Calculations on In₃P₂N (I4̄m2) with PET-OMAD-S (machine-learned potential) yield a volume of 21.7 A^3/atom.

With PBEsol, we obtain for HfZrCO (P3m1) (remark: without LO-TO splitting) a top zone-centre optical mode of 638 cm⁻¹.

With PET-OMAD-S (machine-learned potential), we obtain for B1 CaS (pressurized to 4 GPa) a bulk modulus B of 77 GPa. In the lab, CaS (Fm-3m) at ambient pressure shows a bulk modulus of 64 GPa.

Calculations on 4H-Ag (pressurized to 5 GPa) with PBEsol yield a density of electronic states g(E) within roughly 0.2 eV on either side of the Fermi level of 0.268 states/eV per atom, an avg. Fermi velocity vF of 13.61 10⁵ m/s, an intraband plasma frequency ωp (isotropic average) of 9.066 eV, a basal-plane Drude plasma energy ħω_p of 9.029 eV, a Drude plasma frequency for light polarized along c of 9.138 eV and a direction-averaged resistivity scaling figure of merit (ρ0λ) of 8.364 10⁻¹⁶ Ω m². In experiments on Ag (Fm-3m) at ambient pressure, the plasma energy is 8.9 eV (Drude fit to optical data), the plasma energy is 9 eV (approximate, Drude plasma energy) and the plasma energy is 9.01 eV (from infrared optical properties).